First-principles data

crystal	space group	system	functional	atomic volume [Å³/atom]	experiment
Al₂Ga₂SSe₅	#8	-	PET-MAD-S 1.6+D3(BJ) (machine-learned potential)	21.7	-
Ga₂InPAs₂	#156	(0001) biaxial strain, ε = -3%	HSE06	22.7	-
CdPb3SSe3	Imm2	Imm2 order with 50% unlike pairs	PBEsol	27.0	-
CdPb₄S₄Se	#160	under uniaxial strain of +2.25% in the [112̄0] direction	SevenNet-0 (machine-learned potential)	26.5	-
nevskite (BiSe)	-	under uniaxial strain of -1.5% in the [11̄00] direction	GFN1-xTB (tight binding)	26.6	unstrained BiSe (Fm-3m): volume = 26.87 Å³/atom (diffraction)
TaNi₂	#227	-	EAM (force field)	12.6	TaNi2 (I4/mmm): volume = 13.23 Å³/atom (diffraction)
Ti₆C₃S₂	#12	(100) biaxial strain, ε = -1%	HSE06	12.8	-
Heusler Ni₂CuSn	-	under uniaxial strain of +2% in the [110] direction	PBEsol	12.8	unstrained Ni2CuSn (Fm-3m): volume = 13.05 Å³/atom (diffraction)
WTi₅ZrN₇	#160	-	SevenNet-l3i5 (machine-learned potential)	10.1	-
Zr2Te	P63/mmc	-	HSE03	24.2	-
Ag₄SnSiS₂Te₄	#8	under uniaxial strain of +2.4% in the [010] direction	HSE06	28.9	-
VMo₃B₄	#2	-	PBEsol	9.9	-
ordered Cd₀.₂₅Hg₀.₇₅Te	#31	(001) biaxial strain, ε = -1.5%	GAM	38.5	-
AgMnSnSe₄	#74	-	PBEsol	22.9	-
Ca₂V₂Ni₁₁Pd	#139	-	PET-OMAD-S (machine-learned potential)	12.4	-
Hf₄InC₂Bi	#187	-	LDA	17.0	-